formula, symmetry, case, method, remark, theoretical band-gap energy [eV], experiment
CaZn2PCl3, Pm, in the unit cell of CaZn2PBr3, evGW0@r2SCAN, -, 3.95, -
hexagonal iron germanide, -, under uniaxial strain of -3.6% in the [1-100] direction, rev-vdW-DF2, -, 0.00, "unstrained FeGe (hexagonal kagome (CoSn type), P6/mmm): band gap = 0 eV (metallic, no gap)"
InAl2As3, Imm2, ε_biax = -2.4% in the (001) plane, HSE12, -, 2.08, -
WMoS4, P-6m2, -, rev-vdW-DF2, -, 0.88, "WMoS4 (alloy, P63/mmc): band gap = 1.4 eV (photoluminescence at ambient conditions)"
CdZnSn2Sb4, I-4, pressure: 4.5 GPa, HSE06, -, 0.71, -
chalcopyrite zinc tin nitride, -, ε_biax = +1% in the (001) plane, AM05, doubtful: the gap is so narrow that the bands may be crossed or inverted, 0.06, -
BaCuSn, P4/nmm, in the unit cell of CaCuSn, HSE06, -, 0.00, -
LaYO4, P1, -, PBEsol0, -, 5.07, -